DFT results

Ga2InTeSe2 (space group P3m1) by HSE06+D3(BJ) -> theoretical band gap 0.91 eV
InNa3I2Cl4 (space group P-1), +2% biaxial strain parallel to (001) by DD-r2SCANH -> theoretical band gap 4.68 eV
ZnCd4Se5 (space group R-3m) by GGA-PBEsol -> theoretical band gap 0.00 eV
Ta2V3Mo (space group R-3m) by HSE06 -> theoretical band gap 0.00 eV
hafnium disulphide (space group R-3m) by HSE06+D3 -> theoretical band gap 1.85 eV; vs experiment: HfS2 (C6): band gap = 1.96 eV (indirect)
CuBiO4 (space group Cmmm), +0.5% biaxial strain parallel to (001) by SCAN -> theoretical band gap 0.00 eV
ThNa2Rb2O4 (space group C2/m) by HSE06 -> theoretical band gap 3.34 eV
Cu2Sb-type manganese aluminum germanide, under an applied pressure of 20 GPa by PBEsol+DMFT -> theoretical band gap 0.00 eV; vs experiment: MnAlGe (P4/nmm) at ambient pressure: band gap = 0 eV (metallic, no gap)
AuNiNb6 (space group Pm-3) by r²SCAN -> theoretical band gap 0.00 eV
tellurium dioxide (space group Fdd2) by HSE06 -> theoretical band gap 4.45 eV; vs experiment: TeO2 (α, P41212): optical gap = 3.75 eV
Cd2SnRb2Te4 (space group C2/m) by r²SCAN -> theoretical band gap 1.15 eV
Ir3V (space group P63/mmc) by HSE06 -> theoretical band gap 0.00 eV
NaSnH (space group P21/m) by HSE06 -> theoretical band gap 0.29 eV
GaV4Ge (space group P4/mmm), +1% biaxial strain parallel to (001) by HSE06 -> theoretical band gap 0.00 eV
Zr3N2 (space group R-3m), -2.4% uniaxial strain parallel to [1-100] by OFR2 -> theoretical band gap 0.00 eV
Cu2Al (space group Cmcm) by HSE06 -> theoretical band gap 0.00 eV